{"compound": "Si2GeSn", "space_group": "P3m1", "system": "-0.75% uniaxial strain along [1-100]", "method": "DFT-r2SCAN", "mean density of states in a window of roughly ±0.2 eV centred on EF [states/eV per atom]": 0.056, "ΔE vs. the undeformed cell [meV atom⁻¹]": 0.527, "uniaxial stress (+ tensile, − compressive) [GPa]": -0.893}
{"compound": "simple cubic bismuth", "space_group": "Pm-3m", "method": "DFT-r2SCAN", "mean density of states in a window of roughly ±0.2 eV centred on EF [states/eV per atom]": 0.536, "average electron speed at the Fermi level [10⁵ m/s]": 17.59, "modulus of rigidity (Hill average) [GPa]": 19.46, "Young's modulus (Voigt–Reuss–Hill average) [GPa]": 51.74, "elastic constant C11 [GPa]": 129.5, "elastic constant C12 [GPa]": 11.16, "experiment": "Bi (R-3m): shear modulus = 12 GPa (cast), Young's modulus = 31.7 GPa (298 K)"}
{"compound": "L1₁-ordered PtCu", "method": "DFT-PBEsol", "mean density of states in a window of roughly ±0.2 eV centred on EF [states/eV per atom]": 0.424, "average electron speed at the Fermi level [10⁵ m/s]": 7.465}
{"compound": "CoPd", "space_group": "R-3m", "method": "DFT-PBE", "mean density of states in a window of roughly ±0.2 eV centred on EF [states/eV per atom]": 1.164, "average electron speed at the Fermi level [10⁵ m/s]": 3.390, "spin polarization near the Fermi level [%]": -75.60, "largest atomic spin magnetic moment [Bohr magnetons]": 1.924, "experiment": "CoPd (alloy, Fm-3m): ordered moment = 2 μB (for Co, neutron diffuse scattering)"}
{"compound": "RuAl (ruthenium aluminide)", "space_group": "P4/mmm", "system": "lattice parameters set to RuNi values", "method": "DFT-r2SCAN", "mean density of states in a window of roughly ±0.2 eV centred on EF [states/eV per atom]": 0.916, "average electron speed at the Fermi level [10⁵ m/s]": 5.488}
{"compound": "Fe2Pd3Ag3", "space_group": "P4mm", "system": "on the lattice of Fe2Co3Ag3", "method": "DFT-PBEsol", "mean density of states in a window of roughly ±0.2 eV centred on EF [states/eV per atom]": 1.162, "largest atomic spin magnetic moment [Bohr magnetons]": 3.184}
{"compound": "ZrSnTe4", "system": "two-dimensional (2D) nanosheet", "method": "PW91", "mean density of states in a window of roughly ±0.2 eV centred on EF [states/eV per atom]": 0.323}
{"compound": "PdAu2In3", "space_group": "R3m", "method": "SCAN", "mean density of states in a window of roughly ±0.2 eV centred on EF [states/eV per atom]": 0.387}
{"compound": "Mo3NbC3Si", "space_group": "Immm", "method": "DFT-PBEsol", "mean density of states in a window of roughly ±0.2 eV centred on EF [states/eV per atom]": 0.699}
{"compound": "Nb6PbGe", "space_group": "P-6m2", "method": "DFT-PBEsol", "mean density of states in a window of roughly ±0.2 eV centred on EF [states/eV per atom]": 1.099}
{"compound": "NiSBr", "space_group": "Pmmn", "system": "lattice parameters set to CrSBr values", "method": "vdW-DF", "mean density of states in a window of roughly ±0.2 eV centred on EF [states/eV per atom]": 0.727}
{"compound": "Ni2AlAs", "space_group": "Pmc21", "method": "r2SCAN+rVV10", "mean density of states in a window of roughly ±0.2 eV centred on EF [states/eV per atom]": 0.323}